| formula | space group | system | observed | functional | remark | net moment [μB/atom] |
|---|---|---|---|---|---|---|
| (010)-oriented double perovskite MnCoLa2O6 surface | #14 | 10.8 Å slab | - | r2SCAN meta-GGA | - | 0.6 |
| intermetallic GdNi2Pd2In | #44 | - | - | PBEsol+SOC | - | 1.2 |
| (311)-oriented intermetallic RhCo3 surface | #221 | 4.3 Å slab | - | BLYP | - | 1.6 |
| (001)-oriented intermetallic RhCo3Ni2Al6 surface | #12 | 6.1 Å slab | - | r2SCAN meta-GGA | - | 0.2 |
| (110)-oriented intermetallic MnPdAl2 surface | #123 | 4.0 Å slab | - | r2SCAN meta-GGA | - | 0.9 |
| manganese gallium oxide MnGa2O4 | #12 | (110) face, 5.7 Å slab | - | N12 | not the ground state | 0.7 |
| rubidium cobalt bismuth chloride RbCoBiCl6 | #149 | (11-20) face, 10.0 Å slab | - | DFT-LDA | - | 0.3 |
| intermetallic MnCu2In | #225 | - | saturation moment per atom = 1 μB (moment per Mn) | GGA-PBEsol | - | 0.9 |